First-principles data

Rh3NbTi2As3 (space group No. 44) was studied in r2SCAN, where its total magnetic moment per atom equals 0.1 μB per atom.

V2Te2O7F2 (space group No. 2) was studied in r2SCAN+rVV10, where its maximum local moment m_max equals 0.69 μB, its net magnetization equals 0.00 T and its lowest energy among non-FM spin configurations, referenced to FM equals -1 meV per magnetic atom.

PtIr2Ni3Ta2 (space group No. 6) was studied in r2SCAN, where its formation enthalpy equals -0.6 eV atom⁻¹.

Ag2CO3 (space group C2/m) was studied in optB86b-vdW, where its average volume per atom equals 13 Å3/atom. Experiment gives Ag2CO3 (P21/m) a volume of 12.57 Å³/atom (diffraction).

CrLiSiO4 (space group No. 74) was studied in r2SCAN, where its total magnetic moment per atom equals 0.0 μB per atom.

CuBaP (space group No. 194) was studied in PBE, where its formation enthalpy equals -0.8 eV atom⁻¹.

Within HSE06, Bi2Ca2Ba (space group No. 164) is found to have a calculated Eg (direct) of 1.69 eV.

Ca(OH)2·5H2O (space group No. 1) was studied in r2SCAN, where its calculated Eg equals 5.3 eV.